Compound	Symmetry	Case	Theory	Remark	Result	experiment
NbO₈Ti₂W	Cm, #8	-	r²SCAN+D3(BJ)-ATM	-	average DOS within approximately ±0.4 eV of the Fermi level 0.145 states/eV per atom	-
C₃Ge₃Hf₂Si₄	P3m1, #156	-	optB88-vdW	-	average DOS within approximately ±0.4 eV of the Fermi level 0.288 states/eV per atom	-
Co₂NiRuSi₈	Pmmm, #47	+3.6% shear strain between [010] and [100]	GGA-PBEsol	-	average DOS within approximately ±0.4 eV of the Fermi level 0.341 states/eV per atom; ΔE vs. the undeformed cell 4.650 meV/atom; stress in shear 3.221 GPa	-
S₄SeSn₄Te₃	Pm, #6	-	GGA-PBE	-	average DOS within approximately ±0.4 eV of the Fermi level 0.273 states/eV per atom	-
AgIn	C2/m	-	GGA-PBE	-	average DOS within approximately ±0.4 eV of the Fermi level 0.336 states/eV per atom	-
C₇Mo₆W	P6̄m2, #187	-1.6% biaxial strain in the (11-20) plane	GGA-PBEsol	-	average DOS within approximately ±0.4 eV of the Fermi level 0.212 states/eV per atom; ΔE vs. the undeformed cell 13.93 meV/atom; average in-plane stress (tensile positive) -13.93 GPa	-
SnSi11	P3m1	-0.75% biaxial strain in the (0001) plane	GGA-PBEsol	-	average DOS within approximately ±0.4 eV of the Fermi level 0.085 states/eV per atom; ΔE vs. the undeformed cell 1.595 meV/atom; average in-plane stress (tensile positive) -1.560 GPa	-
Cr₂HgS₄	Fd3̄m, #227	-	GGA-PBEsol	-	average DOS within approximately ±0.4 eV of the Fermi level 0.250 states/eV per atom; spin polarization near EF 87.16 %; maximum spin magnetic moment on a single atom 2.861 μB	ordered moment = 2.7 μB (for Cr, 1.5 K, neutron powder diffraction)
Ru8SiGe3	P-6m2	-	GGA-PBEsol	doubtful: the average over energy may be far from the value at the Fermi level itself, and can even change the other way	average DOS within approximately ±0.4 eV of the Fermi level 1.241 states/eV per atom	-
ordered W₀.₅Mo₀.₅Al₅	P312, #149	+3.38% shear strain between [11-20] and [1-100]	LAK	-	average DOS within approximately ±0.4 eV of the Fermi level 0.169 states/eV per atom	-
VNb2TaO8	Cmm2	-1.5% biaxial strain in the (001) plane	GGA-PBEsol	-	average DOS within approximately ±0.4 eV of the Fermi level 0.493 states/eV per atom; spin polarization near EF 30.21 %; maximum spin magnetic moment on a single atom 1.971 μB; ΔE vs. the undeformed cell 5.710 meV/atom; average in-plane stress (tensile positive) -5.065 GPa	-
B₅N₆Sb	R32, #155	-	LAK	doubtful	average DOS within approximately ±0.4 eV of the Fermi level 0.341 states/eV per atom	-